{"compound": "potassium iodate (KIO3)", "space_group": "P63", "lab value": "KIO3 (P1): optical gap 4.02 eV (single crystal, 298 K, optical absorption edge)", "method": "HISS", "calculated minimum direct energy gap [eV]": 6.577}
{"compound": "rock-salt strontium monoxide", "lab value": "volume 17.19 Å³/atom (298 K, diffraction)", "method": "DFT-PBEsol", "mean atomic volume [Å3/atom]": 16.9}
{"compound": "cubic perovskite strontium metasilicate", "system": "under 10 GPa pressure", "lab value": "SrSiO3 (Pm-3m) at ambient pressure: bulk modulus 211 GPa (diamond-anvil cell P-V data)", "method": "AFQMC", "bulk modulus B_0 [GPa]": 273}
{"compound": "Mo-Co-Pt-Ni compound Mo2Co2PtNi", "space_group": "P4/mmm", "method": "DFT-HSE06", "minimum optical phonon frequency ω_min at the Γ point (imaginary modes negative) [cm⁻¹]": 57.96}
{"compound": "VZrTa2Ge2 (vanadium zirconium tantalum germanide)", "space_group": "I4mm", "method": "HSE12s", "mean atomic volume [Å3/atom]": 17.4}
{"compound": "Sn2InN (tin indium nitride)", "space_group": "R3m", "method": "DFT-r2SCAN", "ΔE_f [eV per atom]": 0.33}
{"compound": "ZnPbBiSb", "space_group": "Cc", "method": "vdW-DF-C09", "mean atomic volume [Å3/atom]": 34.0}
{"compound": "ScLuO3 (scandium lutetium oxide)", "space_group": "P-6m2", "method": "HLE17", "conduction-band effective mass [m0]": 0.62}